We ran DFT (r2SCAN) on Y₃MgN in Pmmm and found that its unit-cell parameter a is 3.526 Å, its b-axis lattice constant is 4.811 Å, its lattice parameter c is 6.994 Å, its theoretical density is 4.270 g/cm^3 and its avg. NN distance rNN is 2.631 Å.

When vanadium diboride in R3̄m is calculated with DFT (r2SCAN), the unit-cell parameter a is 2.932 Å, the lattice parameter c is 20.02 Å, the theoretical density is 4.851 g/cm^3, the avg. NN distance rNN is 1.872 Å, the minimum first-shell coordination distance d_min of B is 1.694 Å and the maximum first-shell B–neighbour separation r_max is 1.790 Å. In the lab, VB2 (P6/mmm) shows a density of 5.05 g/cm³.

We ran DFT (r2SCAN) on CdMg₂CaO₄ in Cmmm (+3% biaxial strain in the (001) plane) and found that its unit-cell parameter a is 6.577 Å, its b-axis lattice constant is 9.347 Å, its lattice parameter c is 3.165 Å, its theoretical density is 4.526 g/cm^3, its avg. NN distance rNN is 2.281 Å and its minimum first-shell coordination distance d_min of Mg is 2.282 Å.

When zinc orthosilicate in I4̄2m is calculated with DFT (r2SCAN), the unit-cell parameter a is 4.727 Å, the lattice parameter c is 7.693 Å, the theoretical density is 4.306 g/cm^3 and the avg. NN distance rNN is 1.728 Å. When Zn2SiO4 (willemite, R-3) is measured, the density is 3.9 g/cm³.

We ran r2SCAN+rVV10 on Pb₂SeBr₂ in R3̄m and found that its unit-cell parameter a is 4.362 Å, its lattice parameter c is 29.62 Å, its theoretical density is 6.668 g/cm^3 and its avg. NN distance rNN is 3.045 Å.

We ran DFT (PBEsol) on Co₂RhNb in P4/mmm and found that its unit-cell parameter a is 3.701 Å, its lattice parameter c is 3.641 Å, its theoretical density is 10.45 g/cm^3 and its avg. NN distance rNN is 2.596 Å.

We ran DFT (r2SCAN) on pyrite-type magnesium dioxide and found that its unit-cell parameter a is 4.834 Å, its theoretical density is 3.310 g/cm^3, its avg. NN distance rNN is 1.685 Å, its minimum first-shell coordination distance d_min of Mg is 2.078 Å and its maximum first-shell Mg–neighbour separation r_max is 2.078 Å. Experiment gives it a density of 3.3 g/cm³. Experiment gives MgO2 (Pa-3) a = 4.839 Å (nanostructure, powder XRD matched to a JCPDF card).

We ran HSE06+D3 on boron(III) bromide in P6₃/m (at 4 GPa) and found that its unit-cell parameter a is 6.046 Å, its lattice parameter c is 6.224 Å, its theoretical density is 4.223 g/cm^3, its avg. NN distance rNN is 1.881 Å, its minimum first-shell coordination distance d_min of B is 1.881 Å and its maximum first-shell B–neighbour separation r_max is 1.881 Å. Measurements on BBr3 (P63/m) at ambient pressure find a = 6.43, c = 6.847 Å (diffraction). Measurements on BBr3 (hexagonal, P63/m) at ambient pressure find a density of 3.41 g/cm³ (calculated from unit cell).

We ran DFT (r2SCAN) on RhAg₂RbF₆ in R3̄ and found that its unit-cell parameter a is 6.276 Å, its lattice parameter c is 14.52 Å, its theoretical density is 5.213 g/cm^3, its avg. NN distance rNN is 2.133 Å, its minimum first-shell coordination distance d_min of Ag is 2.337 Å and its maximum first-shell Ag–neighbour separation r_max is 2.337 Å.

We ran hybrid DFT (HSE06) on Pb₂CaTe₃ in Immm and found that its unit-cell parameter a is 4.582 Å, its b-axis lattice constant is 6.476 Å, its lattice parameter c is 13.78 Å, its theoretical density is 6.801 g/cm^3, its avg. NN distance rNN is 3.223 Å and its average distance from Pb to its 6 nearest neighbors is 3.254 Å.

When cassiterite (tin(IV) oxide) (-1% uniaxial strain along [001]) is calculated with DFT (r2SCAN), the unit-cell parameter a is 4.783 Å, the lattice parameter c is 3.176 Å, the theoretical density is 6.890 g/cm^3, the avg. NN distance rNN is 2.062 Å, the minimum first-shell coordination distance d_min of Sn is 2.062 Å and the maximum first-shell Sn–neighbour separation r_max is 2.066 Å. In experiments on unstrained SnO2 (P42/mnm), a = 4.737, c = 3.186 Å (diffraction). In experiments on unstrained SnO2 (tetragonal, P42/mnm), the density is 6950 kg/m³, or 6.95 g/cm³ (293 K).

When TaCu₃S₂Te₂ in Cmm2 (at 6 GPa) is calculated with DFT (r2SCAN), the unit-cell parameter a is 7.774 Å, the b-axis lattice constant is 7.888 Å, the lattice parameter c is 5.456 Å, the theoretical density is 6.858 g/cm^3, the avg. NN distance rNN is 2.354 Å and the minimum first-shell coordination distance d_min of S is 2.293 Å.

We ran DFT (r2SCAN) on AlB₂P₃ in P3m1 and found that its unit-cell parameter a is 3.409 Å, its lattice parameter c is 8.615 Å, its theoretical density is 2.711 g/cm^3 and its avg. NN distance rNN is 2.029 Å.

We ran DFT (r2SCAN) on BiFe₂NaO₆ in R3 and found that its unit-cell parameter a is 5.377 Å, its lattice parameter c is 13.04 Å, its theoretical density is 6.705 g/cm^3, its avg. NN distance rNN is 1.976 Å and its average distance from Fe to its 6 nearest neighbors is 1.925 Å.

When H₄SnNBr₃ in R3 is calculated with hybrid DFT (HSE06), the unit-cell parameter a is 7.789 Å, the lattice parameter c is 12.16 Å, the theoretical density is 2.935 g/cm^3 and the avg. NN distance rNN is 1.679 Å.

We ran DFT (r2SCAN) on Cu₂MgSiS₂Se₂ in C2 and found that its unit-cell parameter a is 11.84 Å, its b-axis lattice constant is 5.529 Å, its lattice parameter c is 5.542 Å, its theoretical density is 4.130 g/cm^3, its avg. NN distance rNN is 2.260 Å and its interaxial angle β in the conventional cell is 117.1 °.

We ran DFT (r2SCAN) on GaAlB2N4 in Amm2 (-1.6% biaxial strain in the (001) plane) and found that its unit-cell parameter a is 2.768 Å, its b-axis lattice constant is 5.531 Å, its lattice parameter c is 8.432 Å, its theoretical density is 4.486 g/cm^3, its avg. NN distance rNN is 1.682 Å and its minimum first-shell coordination distance d_min of Al is 1.839 Å.

When Ru4PdSi5 in P4/mmm is calculated with DFT (r2SCAN), the unit-cell parameter a is 2.918 Å, the lattice parameter c is 14.89 Å, the theoretical density is 8.526 g/cm^3 and the avg. NN distance rNN is 2.533 Å.

When Li₂BeBr₄ in I4̄2m is calculated with DFT (r2SCAN), the unit-cell parameter a is 5.982 Å, the lattice parameter c is 10.29 Å, the theoretical density is 3.089 g/cm^3 and the avg. NN distance rNN is 2.293 Å.

When Si₄C₃Ge in I4̄2m (at 7.5 GPa) is calculated with hybrid DFT (HSE06), the unit-cell parameter a is 4.597 Å, the lattice parameter c is 9.068 Å, the theoretical density is 3.830 g/cm^3, the avg. NN distance rNN is 1.937 Å, the minimum first-shell coordination distance d_min of Ge is 2.214 Å and the maximum first-shell Ge–neighbour separation r_max is 2.214 Å.

We ran r2SCAN+D3(BJ) on zirconium monotelluride in P4/nmm and found that its unit-cell parameter a is 3.783 Å, its lattice parameter c is 7.005 Å, its theoretical density is 7.248 g/cm^3, its avg. NN distance rNN is 2.935 Å and its average distance from Te to its 5 nearest neighbors is 2.954 Å.

We ran DFT (r2SCAN) on ordered Mg₀.₅Cd₀.₂₅Zn₀.₂₅O in P4̄m2 and found that its unit-cell parameter a is 3.308 Å, its lattice parameter c is 9.392 Å, its theoretical density is 4.692 g/cm^3, its avg. NN distance rNN is 2.002 Å, its minimum first-shell coordination distance d_min of Zn is 1.989 Å and its maximum first-shell Zn–neighbour separation r_max is 1.989 Å.

When CaWO4 in I41/a is calculated with DFT (PBEsol), the unit-cell parameter a is 5.223 Å, the lattice parameter c is 11.25 Å, the theoretical density is 6.230 g/cm^3, the avg. NN distance rNN is 1.897 Å and the mean nearest-neighbour distance of O is 1.793 Å. In experiments on CaWO4 (I41/a), a = 5.242, c = 11.372 Å (scheelite, 298 K, X-ray diffraction) and the density is 6.12 g/cm³ (293 K).

When K₃F₂Cl in Immm is calculated with DFT (r2SCAN), the unit-cell parameter a is 4.081 Å, the b-axis lattice constant is 5.204 Å, the lattice parameter c is 13.44 Å, the theoretical density is 2.219 g/cm^3, the avg. NN distance rNN is 2.681 Å and the average distance from Cl to its 8 nearest neighbors is 3.306 Å.

When In2GaAl2N5 in R3m (+1% uniaxial strain along [1-100]) is calculated with DFT (r2SCAN), the unit-cell parameter a is 3.297 Å, the lattice parameter c is 40.63 Å, the theoretical density is 5.551 g/cm^3, the avg. NN distance rNN is 1.949 Å, the minimum first-shell coordination distance d_min of Ga is 1.951 Å and the maximum first-shell Ga–neighbour separation r_max is 2.004 Å.

When Ga₄NPAs₂ in Amm2 is calculated with DFT (r2SCAN), the unit-cell parameter a is 3.773 Å, the b-axis lattice constant is 7.544 Å, the lattice parameter c is 10.67 Å, the theoretical density is 5.182 g/cm^3 and the avg. NN distance rNN is 2.197 Å.

We ran r2SCAN+D3(BJ) on 1T-hafnium(IV) sulfide in P3̄m1 (+1.5% biaxial strain in the (0001) plane) and found that its unit-cell parameter a is 3.674 Å, its lattice parameter c is 5.825 Å, its theoretical density is 5.916 g/cm^3, its avg. NN distance rNN is 2.546 Å, its minimum first-shell coordination distance d_min of Hf is 2.546 Å and its maximum first-shell Hf–neighbour separation r_max is 2.546 Å. Measurements on unstrained HfS2 (hexagonal, P-3m1) find a = 3.64, c = 5.84 Å and a density of 6.03 g/cm³ (theoretical density).

We ran DFT (r2SCAN) on Rh₃Ti₂Mg in P4/mmm and found that its unit-cell parameter a is 3.104 Å, its lattice parameter c is 9.220 Å, its theoretical density is 8.014 g/cm^3 and its avg. NN distance rNN is 2.639 Å.

When H2HgF4 in C2/m is calculated with HSE06+D3, the unit-cell parameter a is 9.838 Å, the lattice parameter c is 3.798 Å, the theoretical density is 5.561 g/cm^3, the avg. NN distance rNN is 1.259 Å and the interaxial angle β in the conventional cell is 96.10 °.

We ran DFT (r2SCAN) on half-Heusler AlLiGe and found that its unit-cell parameter a is 5.969 Å, its theoretical density is 3.327 g/cm^3 and its avg. NN distance rNN is 2.585 Å. Experiment gives it a = 5.978 Å (293 K, diffraction).

We ran r2SCAN+D3(BJ) on 1T-hafnium(IV) selenide in P3̄m1 and found that its unit-cell parameter a is 3.751 Å, its lattice parameter c is 6.207 Å, its theoretical density is 7.386 g/cm^3, its avg. NN distance rNN is 2.667 Å and its average distance from Hf to its 6 nearest neighbors is 2.667 Å. As measured, it has a = 3.75, c = 6.16 Å (X-ray diffraction) and a density of 7.46 g/cm³.

We ran DFT (r2SCAN) on Mg4ZnS3Se2 in R3m (-0.5% biaxial strain in the (0001) plane) and found that its unit-cell parameter a is 4.024 Å, its lattice parameter c is 49.76 Å, its theoretical density is 2.976 g/cm^3, its avg. NN distance rNN is 2.438 Å, its minimum first-shell coordination distance d_min of S is 2.333 Å and its maximum first-shell S–neighbour separation r_max is 2.458 Å.